ZnSiCS (112̄0) surface (space group R3m), 9.9 Å film
functional: LDA
electron affinity: 4.23 eV

YTeF (100) surface (space group P4/nmm), 12.2 Å film
functional: PBE
electron affinity: 3.65 eV

LiGaTe2, (11-20) film, about 11 Å thick (on the ordered crystal's own axes), with Se for the outermost Te
functional: vdW-DF-C09
electron affinity: 4.40 eV

AlBAs2 (space group R3m), (11-20) surface, 5.5 Å film
functional: LDA
electron affinity: 4.04 eV

CdZnSe₂ (112̄0) surface (space group R3m), 4.1 Å film
functional: PBEsol
electron affinity: 3.67 eV

ZrSiC₂ (112̄0) surface (space group P6₃mc), 5.0 Å film
functional: PBE
electron affinity: 3.62 eV

B1 zinc(II) oxide (001) surface, 10.7 Å film
functional: PBE
electron affinity: 4.59 eV
experimental value: ZnO (wurtzite, P63mc): electron affinity 4.57 eV (298 K)

potassium chloride (KCl), (110) surface plane, 20.3 Å film
functional: HSE06
electron affinity: 1.20 eV
experimental value: KCl (Fm-3m): electron affinity 0.6 eV (published photoelectric threshold minus luminescence-excitation gap)

α-quartz SiO2 (space group P3121), (0001) surface, 9.2 Å film
functional: HSE06@PBE
electron affinity: 4.38 eV
experimental value: SiO2 (phase not stated): electron affinity 0.9 eV

InGa₃As₃Sb (010) surface (space group Cm), 8.3 Å film
functional: PBEsol
electron affinity: 3.99 eV

W₂Se₃Te (space group C2/m), 2D sheet, 2 layers
functional: vdW-DF-cx
electron affinity: 3.49 eV

GeSi₃ (001) surface (space group P2/m), 6.8 Å film, hydrogen-capped
functional: HSE06@PBE
electron affinity: 3.28 eV

cubic cerium(IV) oxide (111) surface, 9.5 Å film
functional: HSEsol
electron affinity: 3.88 eV
experimental value: CeO2 (Fm-3m): electron affinity 4 eV (from conduction band minimum versus vacuum)

GaAlP₂ (112̄0) surface (space group R3m), 7.8 Å film
functional: HSE06@PBE
electron affinity: 3.96 eV

3R-molybdenum(IV) sulfide (space group R3m), 2D sheet, 3 layers
functional: LDA
remark: doubtful
electron affinity: 4.42 eV
experimental value: MoS2 (P63/mmc): electron affinity 4 eV

Al₂PAs (112̄0) surface (space group R3m), 17.7 Å film
functional: PBEsol
electron affinity: 4.58 eV